Simulation summary

compound; symmetry; case; theory; result; measured
AgY3SiS7; P6_3, #173; at 300 K; r²SCAN; "phonon thermal conductivity in the a direction inside one 100 nm grain 0.99 W/m-K; b-axis lattice thermal conductivity of a single 100 nm grain 0.99 W/m-K; lattice thermal conductivity along the c axis within a single 100 nm grain 2.3 W/m-K"; -
YLaS3; P2_1/m, #11; at 600 K; r²SCAN; "median v_g (heat carriers, lowest-κ direction) 1.5 km/s; median lifetime of the phonons responsible for heat conduction along the hardest heat-flow direction 4.2 ps"; -
NbAs; I41md; -; r²SCAN; V/N 17.6 Å³/atom; volume = 17.39 Å³/atom (diffraction)
Al4BaSe7; Pc, #7; -; r²SCAN; "powder SHG coefficient 7.03 pm/V; d_max for E(2ω) ∥ E(ω) 11.9 pm/V; Miller's ratio 0.087 pm/V"; -